Q: What does r2SCAN+rVV10 give for PbScInTeSe6 in C2?
A: The formation enthalpy is -0.76 eV atom⁻¹.

Q: What does r2SCAN+rVV10 give for Rb4KCuO3 in Immm?
A: The volume is 23.5 Å^3/atom.

Q: What does r2SCAN+rVV10 give for InSn2Se2Br in P21/m?
A: The bulk elastic modulus is 27 GPa.

Task: estimate the r2SCAN result for antifluorite Be2C.
Answer: calculated electronic band gap 1.52 eV

Q: What does HSE06 give for LaYCu6Ga4Rh4O24 in Fd-3?
A: The calculated SOC-corrected band gap is 1.17 eV.

Q: What does PBEsol against the same mixture relaxed again give for Mn3WN4 in Pmn21 (compare: mixture)?
A: The ΔE vs. competing-phase mixture (PBEsol) is 46 meV atom⁻¹.

Q: What does r2SCAN give for Ta2GeB3 in Cmcm?
A: The density is 11.97 g/cm3, the energy relative to competing phases is 157 meV atom⁻¹, the energy of cohesion is 6.91 eV atom⁻¹ and the Fermi-level density of states is 0.32 per eV per atom.

Q: What does r2SCAN+rVV10 give for Te in R-3m?
A: The calculated electronic band gap is 0.00 eV.
As measured, Te (P3221) has a band gap of 0.33 eV.

Task: estimate the r2SCAN+rVV10 result for CaY2Th4Se12 in P-31m.
Answer: bulk elastic modulus 31 GPa

Task: estimate the r2SCAN+rVV10 result for Rb2CdZnH2Te2 in P21/m.
Answer: volume 30.9 Å^3/atom

Task: estimate the r2SCAN result for Cu18Au6TlTe in Cmcm.
Answer: formation enthalpy -0.04 eV atom⁻¹

Task: estimate the r2SCAN result for ZrTa2B4Bi2 in Immm.
Answer: formation enthalpy -0.48 eV atom⁻¹